DFT results

1. RbKHg2F6 (P4/mmm): DFT-PBEsol theoretical smallest direct gap 2.493 eV
2. Zn5Se4Te (I-4m2): PBEsol0 theoretical smallest direct gap 2.563 eV
3. MoSSe (P-3m1): PBE0@PBE theoretical smallest direct gap 2.769 eV
4. cubic In2Ge2O7, (001) in-plane biaxial strain of +2.4%: DFT-r2SCAN theoretical smallest direct gap 1.587 eV [lab value: unstrained In2Ge2O7 (C2/m): band gap = 4.43 eV]
5. InBiO3 (C2/m): vdW-DF-cx theoretical smallest direct gap 1.698 eV
6. InGa2P3 (Imm2), at 2 GPa: HSE06@PBE theoretical smallest direct gap 2.292 eV
7. ordered KBr0.5I0.5 (P4/mmm): DFT-r2SCAN theoretical smallest direct gap 3.982 eV
8. HfZrSi2O8 (I-4): HSE06@PBE theoretical smallest direct gap 6.610 eV
9. Hf2SSe3 (P3m1): DFT-HSE06 theoretical smallest direct gap 2.020 eV [lab value: Hf2SSe3 (alloy, P-3m1): band gap = 1.35 eV (300 K, optical absorption edge)]
10. CaMg2Sb2 (P-3m1), +2.4% uniaxial strain along [1-100]: GW (G0W0 from PBE) theoretical smallest direct gap 1.825 eV
11. PbBaO3 (Imma), (001) in-plane biaxial strain of +2.4%: HSE06@PBE (remark: doubtful: the step to a band edge, which was taken from another method's bands, may not hold here) theoretical smallest direct gap 0.439 eV
12. clinoenstatite-type MgGeO3, under an applied pressure of 3 GPa: HSE06@PBE theoretical smallest direct gap 4.393 eV [lab value: MgGeO3 (Pbca) at ambient pressure: optical gap = 5.68 eV (polycrystal, 295 K, diffuse reflectance)]
13. KAg2SbS4 (I-42m): PBE+SOC theoretical smallest direct gap 1.080 eV
14. ordered MgS0.25Se0.75 (R3m): DFT-HSE06 theoretical smallest direct gap 3.547 eV
15. Hf2SnBaO6 (P4/mmm): HSE06@PBE theoretical smallest direct gap 4.321 eV
16. H4ScNF4 (I4/mcm), under an applied pressure of 6 GPa: DFT-HSE06 theoretical smallest direct gap 8.397 eV